{"formula": "BaYCu2Sn2", "sg": "P-3m1", "xc": "PET-MAD-S 1.6 (machine-learned potential)", "atomic volume [Å^3/atom]": 26}
{"formula": "Ge6SnSSe6", "sg": "R3m", "xc": "r²SCAN", "atomic volume [Å^3/atom]": 24}
{"formula": "NiZnC4N4", "sg": "P4_2/mcm", "xc": "mBEEF", "electron band mass [m_0]": 1.85}
{"formula": "CuIn2SbSe2", "sg": "I-4m2", "xc": "PBEsol", "atomic volume [Å^3/atom]": 27}
{"formula": "V5Se2S2", "sg": "C2/m", "case": "biaxial ε_∥ = +2.4%, (001) plane", "xc": "TASK", "electronic density of states near the Fermi level (within about 0.2 eV) [states/eV per atom]": 0.652}
{"formula": "Pd2CoSn4", "sg": "C2/m", "case": "biaxial ε_∥ = +3%, (001) plane", "xc": "TASK", "electronic density of states near the Fermi level (within about 0.2 eV) [states/eV per atom]": 0.430}
{"formula": "C3H6N8O6", "sg": "P-1", "case": "at 1 GPa", "xc": "rVV10", "min. optical phonon freq. at Γ (imag. as negative) [cm^-1]": 40.55}
{"formula": "InAlPBi", "sg": "P3m1", "xc": "PBEsol", "atomic volume [Å^3/atom]": 28}
{"formula": "Ca5PdAg4", "sg": "P4/mmm", "case": "-0.5% axial strain in the [100] direction", "xc": "r2SCAN+SOC", "atomic volume [Å^3/atom]": 24}
{"formula": "Bi2PS2", "sg": "C2/m", "xc": "BLYP", "remark": "doubtful: the gap is so narrow that the bands may be inverted", "hole effective mass (harmonic mean over directions) [m_0]": 0.304}
{"formula": "Pd3Al", "sg": "Fm-3m", "xc": "LDA", "electronic density of states near the Fermi level (within about 0.2 eV) [states/eV per atom]": 0.363, "mean magnitude of the group velocity on the Fermi surface [10⁵ m/s]": 6.548}
{"formula": "Sn2SBr2", "sg": "R-3m", "xc": "r2SCAN+rVV10", "bulk modulus [GPa]": 24}
{"formula": "manganese distannide", "sg": "P4/mmm", "lab value": "MnSn2 (I4/mcm): volume 20.13 Å³/atom (diffraction)", "xc": "LDA", "remark": "not the ground state", "atomic volume [Å^3/atom]": 21}
{"formula": "V5Te2", "sg": "I4/mmm", "xc": "rVV10", "elastic stiffness coefficient c33 [GPa]": 88.82, "elastic stiffness coefficient c44 [GPa]": 12.67, "VRH Poisson's ratio": 0.313}
{"formula": "MnFe2Pt", "sg": "I-4m2", "xc": "LDA", "remark": "not the ground state; doubtful", "electronic density of states near the Fermi level (within about 0.2 eV) [states/eV per atom]": 1.156, "mean magnitude of the group velocity on the Fermi surface [10⁵ m/s]": 2.640, "spin polarisation of the electronic states near the Fermi level [%]": -19.37, "maximum atom-resolved spin moment [μ_B]": 2.095, "E_MAE (easy axis > 0) [meV/atom]": -0.458, "K_MCA (> 0 for an easy axis) [MJ/m³]": -6.377}
{"formula": "TiRhPtCu", "sg": "Pmmm", "xc": "SG4", "remark": "without LO-TO splitting", "highest phonon wavenumber at q = 0 (without LO–TO splitting) [cm^-1]": 240}
{"formula": "Ca2AsH", "sg": "P4/nmm", "xc": "r²SCAN", "atomic volume [Å^3/atom]": 20}
{"formula": "Ni7Co", "sg": "R-3m", "xc": "LDA", "remark": "doubtful: it includes the strain energy of another functional's geometry", "ΔE_f [eV/atom]": 0.1}
{"formula": "AuZn5", "sg": "P2_1/m", "case": "biaxial ε_∥ = -0.75%, (010) plane", "xc": "PET-OMat-S (machine-learned potential)", "atomic volume [Å^3/atom]": 16}
{"formula": "Hf6IrGa2", "sg": "P-62m", "case": "at 8 GPa", "xc": "HSE06", "theoretical energy gap [eV]": 0.0}
{"formula": "MnFeCo3Ni3", "sg": "C2/m", "xc": "r²SCAN", "magnetic moment per atom [Bohr magnetons per atom]": 1.7}
{"formula": "Na2LiRhH6", "sg": "P-3m1", "xc": "r²SCAN", "elastic stiffness coefficient c33 [GPa]": 67.94, "elastic stiffness coefficient c44 [GPa]": 5.63, "VRH Poisson's ratio": 0.222, "polycrystalline longitudinal elastic wave velocity v_l [km/s]": 4.137, "transverse sound velocity v_t of the polycrystalline aggregate [km/s]": 2.474, "Debye temperature Θ_D from the average sound velocity [K]": 359.9}
{"formula": "PdNi7Si8", "sg": "Cm", "case": "biaxial ε_∥ = +2%, (010) plane", "xc": "GFN1-xTB (tight binding)", "remark": "doubtful: it relaxed to a cell whose proportions differ from the given one's by over 8%", "atomic volume [Å^3/atom]": 14}
{"formula": "Co9Cu5", "sg": "Amm2", "case": "+3.6% biaxial strain in (001), no Poisson relaxation", "xc": "MEAM (force field)", "energy relative to the unstrained structure [meV/atom]": 26.53, "direction-averaged in-plane stress σ_ip (positive for tension) [GPa]": 11.24}